Simulation summary

PBEsol gives In2Sc2GaAlN6 in Cm, no. 8 a volume per atom of 13.4 A^3/atom. PBE+U gives MgZnSSe in P3m1 a calculated direct band gap of 2.065 eV. LDA predicts that VCoSi (110) in F-43m, no. 216 (11.5 Å film) has an electron work function of 4.71 eV. PBEsol gives Li4Zn4Sb3P in P-43m a volume per atom of 19.4 A^3/atom. PBE+D4 gives anti-Ruddlesden-Popper Ca4P2O (100) (11.1 Å film) an E_vac − E_VBM of 2.88 eV. LDA gives neutral K_i in K2NaCl3 in P-3m1, no. 164 (under -1.2% of biaxial strain in the (0001) plane ({111} on the underlying cubic axes), 24-atom cell, from the pure elements) (remark: doubtful: it includes the strain energy of another functional's geometry) a ΔE_f of 1.03 eV. r²SCAN gives neutral v_Bi in tetragonal scheelite bismuth vanadate (24-atom cell) an average outward displacement of the defect's nearest neighbors of 0.234 Å and a largest host-atom relaxation distance of 0.657 Å. PBE predicts that neutral V_Si (site 3 of 3) in SnSi5C6 in R3, no. 146 (24-atom cell) has an average outward displacement of the defect's nearest neighbors of 0.238 Å and a largest host-atom relaxation distance of 0.241 Å. r²SCAN gives Y2Sc3AlN6 (010) in C2/m, no. 12 (14.6 Å film) an E_vac − E_VBM of 2.89 eV. PBE predicts that Se_S (site 3 of 6) in PdZrWS6 in Cm, no. 8 (1 in 18) (remark: doubtful: it includes the strain energy of another functional's geometry) has a substitutional energy of 0.23 eV. LDA gives GaBSb2 (11-20) in R3m, no. 160 (8.0 Å film) an E_vac − E_VBM of 4.87 eV. WC gives Co3Ga (0001) in P63/mmc, no. 194 (6.1 Å film) an electron work function of 4.75 eV. PBEsol gives MoGeSi in I4mm a volume per atom of 14.1 A^3/atom. SevenNet-0 (machine-learned potential) predicts that BaCuF4 (010) in Cmc21, no. 36 (7.1 Å film) has a surface energy per unit area of 0.27 J/m². PBE predicts that Sc6InAlC2 in P4/mmm (remark: doubtful: the average over energy may be far from the value at the Fermi level itself, and can even change the other way) has an electronic density of states near the Fermi level (within about 0.4 eV) of 0.329 states/eV per atom. Measurements on bulk SiO2 (P42/mnm) find an optical gap of 8.75 eV (single crystal, 290 K, optical absorption threshold). HSE06@PBE predicts that the (110) surface of stishovite (SiO2) in P42/mnm (12.0 Å film) has a calculated VBM–CBM gap of 5.89 eV.